Simulation summary

At the optB88-vdW level, W2Cr3Fe [Amm2] (on the lattice of W2Cr3Mo) shows a density of states within about 0.2 eV of the Fermi energy of 1.042 states/eV per atom, a spin polarisation near the Fermi level of 32.57 % and a maximum site-projected spin moment of 1.813 μB.
According to PET-OMat-S+D3(BJ) (machine-learned potential), NaBeAs [P-6m2] has a frequency of the lowest Γ-point optical mode (negative values denote imaginary frequencies) of 145.2 1/cm, a κl,avg (300 K) of 12.13 W/mK, a basal-plane (⊥ c) lattice thermal conductivity at T = 300 K of 16.70 W/mK, a κL along the c axis at 300 K of 2.991 W/mK and a direction-averaged lattice contribution to the thermal conductivity at 300 K with every element isotopically pure of 12.13 W/mK.
At the r²SCAN level, YPdMgGe2 [I-4m2] shows a frequency of the lowest Γ-point optical mode (negative values denote imaginary frequencies) of 88.82 1/cm.
At the r²SCAN level, Zn3CdO2SeS [P1] shows a ΔHf of -1.13 eV/atom.
According to LDA, eta-Hf3N2 has a ΔHf of -1.82 eV/atom.
According to r²SCAN, Mn2RhIn [F-43m] (on the lattice of Mn2CoIn) has a magnetic moment per atom of 2.01 Bohr magnetons per atom.
At the PBEsol level, Na2InBiIBr5 [P1] shows a bulk modulus K of 16 GPa.
According to PET-OMat-S (machine-learned potential), BaGa4Si3 [P4/mmm] has a frequency of the lowest Γ-point optical mode (negative values denote imaginary frequencies) of 72.04 1/cm.
At the PBEsol level, W2Nb [Cmmm] shows a density of states within about 0.2 eV of the Fermi energy of 0.439 states/eV per atom, a ħω_p (directional average) of 7.528 eV and an orientationally averaged ρλ figure of merit of 8.088 10⁻¹⁶ Ω m².
At the HSE06 level, CsRb3Cl8 [Cm] shows a theoretical bandgap of 3.34 eV.
In experiments on SiO2 (P42/mnm), the optical gap is 8.75 eV (single crystal, 290 K, optical absorption threshold). According to LDA, stishovite (silica) [P42/mnm] has a theoretical bandgap of 5.52 eV.
Measurements on unstrained BaSiN2 (Cmce) find a band gap of 4.1 eV (powder, diffuse reflectance). According to BLYP, BaSiN2 [I-42d] (+2.4% equibiaxial strain in (110), other strain components zero) has a theoretical lowest direct bandgap of 2.524 eV.
At the PBEsol level, AuAg4In [P3m1] shows a bulk modulus K of 109 GPa.
According to r²SCAN, NiAs-type AuSn (+2.4% equibiaxial strain in (0001), other strain components zero) has a frequency of the lowest Γ-point optical mode (negative values denote imaginary frequencies) of 37.84 1/cm.
According to r2SCAN+D3(BJ), MgSc2Te4 [R-3m] has a frequency of the lowest Γ-point optical mode (negative values denote imaginary frequencies) of 38.38 1/cm.
According to r²SCAN, Ra2LaSbO6 [R-3] (+0.75% axial strain in the [11-20] direction) has a V/N of 16.7 Å³/atom.